formula & symmetry & case & theory & result & measured \\
\hline
SnSiO4 & Cmmm & -3% biaxial strain in the (001) plane & DFT-PBEsol & length of lattice vector a 6.087 Å; b-axis length 6.244 Å; c lattice constant 3.023 Å; density ρ 6.093 g cm⁻³; ⟨d$_{NN}$⟩ 1.816 Å; smallest first-neighbour distance of silicon 1.710 Å & - \\
tetragonal KSbF$_{6}$ & P4$_{2}$/mcm, #132 & under 5 GPa & DFT-PBEsol & length of lattice vector a 5.047 Å; c lattice constant 9.119 Å; density ρ 3.930 g cm⁻³; ⟨d$_{NN}$⟩ 1.961 Å; smallest first-neighbour distance of antimony 1.888 Å; maximum distance from Sb to its first-shell neighbors 1.911 Å & KSbF6 (P42/mcm) at ambient pressure: a = 5.16, c = 10.07 Å (single crystal, single-crystal X-ray diffraction); KSbF6 (cubic, Ia-3) at ambient pressure: density 3.457 g/cm³ \\
SiGe & P63mc & - & DFT-PBEsol & length of lattice vector a 3.920 Å; c lattice constant 12.87 Å; density ρ 3.905 g cm⁻³; ⟨d$_{NN}$⟩ 2.397 Å; smallest first-neighbour distance of silicon 2.383 Å; maximum distance from Si to its first-shell neighbors 2.422 Å & - \\
4H-SiC & - & -0.75% equibiaxial strain in (0001) & DFT-PBE & length of lattice vector a 3.071 Å; c lattice constant 10.14 Å; density ρ 3.215 g cm⁻³; ⟨d$_{NN}$⟩ 1.884 Å; smallest first-neighbour distance of silicon 1.882 Å; maximum distance from Si to its first-shell neighbors 1.903 Å & unstrained SiC (4H, P63mc): a = 3.081, c = 10.085 Å; unstrained SiC (mixed 4H and 6H, P63mc): density 3.21 g/cm³ (ceramic, sintered with 1.5 wt% C added, about 0.6 wt% O in powder) \\